First-principles data

## CaYSn2 (space group Amm2, orthorhombic)
PET-OMAD-S (machine-learned potential) results
formation energy: -0.75 eV/atom

## RbKNaAs (space group F-43m, cubic)
MACE-MPA-0 (machine-learned potential) results
lowest optical phonon at the zone centre (negative if imaginary): 71.36 cm⁻¹

## TiHfNbC3 (space group Imm2, orthorhombic)
AM05 results
volume: 11.1 Å³/atom

## In3Ga2N4As (space group R3m, rhombohedral), +1.5% uniaxial strain along [0001]
PBEsol results
volume: 16.0 Å³/atom

## Hf2Sn3S10 (space group P-3m1, trigonal)
r²SCAN+rVV10 results
remark: doubtful: it includes the strain energy of another functional's geometry
formation energy: -1.10 eV/atom

## CoCu8 (space group I4/mmm, tetragonal)
PBEsol results
remark: without LO-TO splitting
highest zone-center phonon: 243 cm-1

## Ti4Ta4SiGe3 (space group Amm2, orthorhombic)
HSE06 results
volume: 16.8 Å³/atom

## BaPtSn2Si (space group I4mm, tetragonal)
PBEsol results
remark: without LO-TO splitting
highest zone-center phonon: 328 cm-1

## Li3TlI4 (space group Cmmm, orthorhombic)
LDA results
mean electronic relative permittivity: 5.164
long-wavelength refractive index (mean over directions): 2.272

## ScBa2TaO6 (space group Amm2, orthorhombic)
LDA results
remark: doubtful
formation energy: -3.53 eV/atom

## PtLiZn (space group I4mm, tetragonal)
RPA@r²SCAN results
formation energy: -0.49 eV/atom

## MgLa2 (space group Cmcm, orthorhombic), +1% biaxial strain in the (001) plane, other dimensions held
MS1 results
computed band gap: 0.00 eV

## ScSbO4 (space group Cmmm), -3% biaxial strain in the (010) plane, other dimensions held
r2SCAN results
energy relative to the unstrained cell: 46.38 meV/atom
mean in-plane stress, positive in tension: -21.89 GPa

## HfRhNiCu (space group Pmmm, orthorhombic), -1.6% biaxial strain in the (001) plane
r²SCAN+rVV10 results
density of states within about 0.2 eV of the Fermi level: 0.227 states/eV per atom
mean Fermi velocity: 3.334 10⁵ m/s
energy relative to the unstrained cell: 7.267 meV/atom
mean in-plane stress, positive in tension: -5.515 GPa

## Nb2Ta3 (space group C2/m, monoclinic), on the lattice of Nb2Mo3
BLYP results
density of states within about 0.2 eV of the Fermi level: 1.394 states/eV per atom

## Ba4AsSe2I (space group P2/m, monoclinic)
LDA results
remark: doubtful: the gap is so narrow that the bands may be inverted
hole mass (harmonic mean over directions): 0.367 m_e

## MgV2O6 (space group C2/m, monoclinic), -1.2% uniaxial strain along [100]
evGW0@r²SCAN results
remark: doubtful: a label or description may not fit the structure that was computed
computed band gap: 5.41 eV

## Sn2PbSi (space group R3m), on the lattice of Sn2GeSi
HSE06 results
density of states within about 0.2 eV of the Fermi level: 0.133 states/eV per atom

## Mg2AuIn (space group P4/mmm, tetragonal)
PBEsol results
resistivity times mean free path, ρλ (mean over directions): 8.470 10⁻¹⁶ Ω m²
resistivity times mean free path, ρλ (along c): 7.576 10⁻¹⁶ Ω m²
Poisson's ratio (Hill average): 0.372
longitudinal speed of sound in a polycrystal: 3.455 km/s
transverse speed of sound in a polycrystal: 1.561 km/s
elastic Debye temperature: 195.1 K

## anatase (TiO2)
PBEsol results
volume: 11.3 Å³/atom
experiment: volume = 11.37 Å³/atom (298 K, diffraction)

## CaSn4 (space group I4/mmm, tetragonal)
HSE06 results
computed band gap: 0.00 eV

## Hg2SeTe (space group P3m1), +1.5% uniaxial strain along [1-100]
r2SCAN results
lattice constant a: 4.552 Å
lattice constant c: 14.72 Å
density: 7.728 g/cm³
mean distance to the nearest neighbour: 2.738 Å
shortest distance from Se to its first shell of neighbours: 2.677 Å
longest distance from Se to its first shell of neighbours: 2.746 Å

## PdNiIn2 (space group P4/mmm, tetragonal)
PBEsol results
formation energy: -0.32 eV/atom

## MgAgI3 (space group R-3, rhombohedral)
r2SCAN results
electron effective mass: 0.29 m_e